{"formula": "Mn2C", "sg": "I4/mcm", "xc": "r²SCAN", "volume per atom [A^3/atom]": 9.4}
{"formula": "orthorhombic V₄GeSn₃", "sg": "Amm2", "xc": "r²SCAN", "remark": "doubtful: two programs disagree under PBEsol", "cell length c [Å]": 11.65}
{"formula": "rock-salt CaO", "sg": "Fm-3m", "case": "at 4 GPa", "xc": "GGA-PBEsol", "volume per atom [A^3/atom]": 13.2, "lab value": "CaO (Fm-3m) at ambient pressure: volume = 13.94 Å³/atom (298 K, diffraction)"}
{"formula": "Ca3ZnO4", "sg": "Pm-3m", "xc": "PET-OMAD-S (machine-learned potential)", "G_Hill [GPa]": 75.91, "Young's modulus E in the Hill approximation [GPa]": 188.0, "maximum zone-centre phonon frequency ω_max of the modelled cell [cm⁻¹]": 403.2, "Poisson's ratio νH in the Hill approximation": 0.238, "longitudinal acoustic velocity (polycrystalline average) [km s⁻¹]": 7.343, "S-wave velocity of the polycrystalline material [km s⁻¹]": 4.303}
{"formula": "tetragonal tin silicide (SnSi₂)", "sg": "I4̄m2", "case": "at 6 GPa", "xc": "HSE12", "calculated bandgap energy [eV]": 0.88}
{"formula": "rhombohedral AlBN₂", "sg": "R3m", "xc": "N12-SX", "calculated bandgap energy [eV]": 4.18}
{"formula": "NaCaIrH6", "sg": "F-43m", "xc": "GGA-PBEsol", "remark": "without LO-TO splitting", "highest phonon wavenumber at q = 0 (without LO–TO splitting) [cm⁻¹]": 2046}
{"formula": "monoclinic GeInF₅", "sg": "C2/c", "xc": "r²SCAN", "calculated bandgap energy [eV]": 3.87}
{"formula": "CdPd2Cu", "sg": "Fm-3m", "xc": "HSE", "heat of formation [eV per atom]": -0.42}
{"formula": "Hf2Ru3Ni", "sg": "R-3m", "xc": "GGA-PBEsol", "elastic stiffness c33 [GPa]": 362.8, "elastic stiffness c44 [GPa]": 84.35, "polarization-averaged intraband plasma energy [eV]": 3.473, "in-plane Drude plasma frequency [eV]": 3.583, "Drude ħω_p (c-axis component) [eV]": 3.241, "directionally averaged resistivity–mean free path product [10⁻¹⁶ Ω m²]": 9.624}
{"formula": "VNbCN", "sg": "R-3m", "xc": "r²SCAN", "volume per atom [A^3/atom]": 10.0}
{"formula": "orthorhombic zirconium titanium nitride (ZrTi₃N₄)", "sg": "Pmmm", "xc": "PBEsol+SOC", "electronic density of states near the Fermi level (within about 0.2 eV) [states/eV per atom]": 0.397}
{"formula": "orthorhombic intermetallic TaVNbRu", "sg": "Imma", "xc": "PET-OMAD-S (machine-learned potential)", "S-wave velocity of the polycrystalline material [km s⁻¹]": 2.626, "Debye temperature derived from elastic moduli [K]": 353.2}
{"formula": "tetragonal GaAlPN", "sg": "P4̄m2", "xc": "PET-OMAD-S (machine-learned potential)", "B0 [GPa]": 119}
{"formula": "Li2AgAsS4", "sg": "I-42m", "case": "+1.5% biaxial strain in the (100) plane", "xc": "HSE03+SOC", "calculated bandgap energy [eV]": 2.30}
{"formula": "tetragonal osmium tetroxide", "sg": "I4̄2m", "xc": "r2SCAN+D3(BJ)", "remark": "without LO-TO splitting", "highest phonon wavenumber at q = 0 (without LO–TO splitting) [cm⁻¹]": 1025}